crystal & symmetry & system & theory & remark & result & experiment \\
\hline
amorphous Nb2O5 & - & interstitial B & HSE06 hybrid DFT & this method failed its lab check; a learned potential made the glass; the carrier often lies away from the defect & σ[ε(+3/+2)] over sites, level referenced to the VBM 0.16 eV; σ[ε(+2/+1)] over sites, level referenced to the VBM 0.16 eV; σ[ε(+3/+1)] over sites, level referenced to the VBM 0.11 eV & - \\
La2Ti2O7 & P21 & on the r2SCAN structure & G0W0 from r2SCAN, plus r2SCAN's shift by spin-orbit coupling & - & theoretical band gap 4.62 eV & optical gap 4.0 eV \\
orthorhombic intermetallic Mg6MnPt5 & No. 71 & - & r2SCAN+SOC & - & orbital magnetic moment of manganese with spins along the a axis 0.014 μ_B; m_orb(Mn) for M ∥ b 0.025 μ_B & - \\
monoclinic KLaP4O12 & No. 4 & T = 300 K & r2SCAN meta-GGA & - & κL ∥ a (within one 100 nm grain) 1.3 W/m·K; c-axis lattice thermal conductivity of a single 100 nm grain 0.85 W/m·K & - \\
orthorhombic NaB3H8 & No. 31 & hole transport & HSE06+SOC & - & Seebeck coefficient at 900 K and a carrier concentration of 1e+18 cm⁻³ 802 μV/K; Seebeck coefficient at 900 K and a carrier concentration of 1e+19 cm⁻³ 603 μV/K; Seebeck coefficient at 900 K and a carrier concentration of 1e+20 cm⁻³ 405 μV/K; Seebeck coefficient at 900 K and a carrier concentration of 1e+21 cm⁻³ 211 μV/K & - \\
tetragonal intermetallic Ca4AuSn3 & No. 123 & - & r2SCAN meta-GGA & - & electric field gradient (EFG) Vzz at gold nuclei 13.3 ×10²¹ V/m²; asymmetry parameter η of the Au EFG tensor 0.00; absolute value of the nuclear quadrupole coupling constant of gold 176 MHz; highest NQR transition frequency for Au 88.0 MHz & - \\
orthorhombic barium copper scandium sulfide (BaCuScS3) & No. 63 & - & GW (G0W0 from r2SCAN) & - & theoretical min. direct gap 2.25 eV; theoretical band-gap energy (incl. SOC) 2.08 eV; theoretical direct band gap with SOC 2.25 eV & band gap 2.06 eV (powder, diffuse reflection spectroscopy) \\
Li2V2SeS3 & P3m1 & - & r2SCAN meta-GGA & - & maximum spin moment within an atomic sphere 1.32 μ_B & - \\
tetragonal intermetallic Fe2CoPd9 & No. 123 & - & r2SCAN+SOC & - & iron orbital moment m_orb for S ∥ c 0.066 μ_B; orbital magnetic moment of iron with spins along the a axis 0.064 μ_B; orbital magnetic moment of cobalt with spins along the a axis 0.095 μ_B & - \\
triclinic Mn6O7F5 & No. 1 & - & r2SCAN+U & - & TMF 177 K & - \\
tetragonal intermetallic RhCu2Au & No. 123 & 197Au Mössbauer parameters & r2SCAN meta-GGA & - & Au quadrupole splitting 0.69 mm/s; electric field gradient (EFG) Vzz at gold nuclei 6.49 ×10²¹ V/m²; asymmetry parameter η of the Au EFG tensor 0.00 & - \\
monoclinic intermetallic La2FeAl & No. 8 & - & r2SCAN meta-GGA & - & θCW 276 K & - \\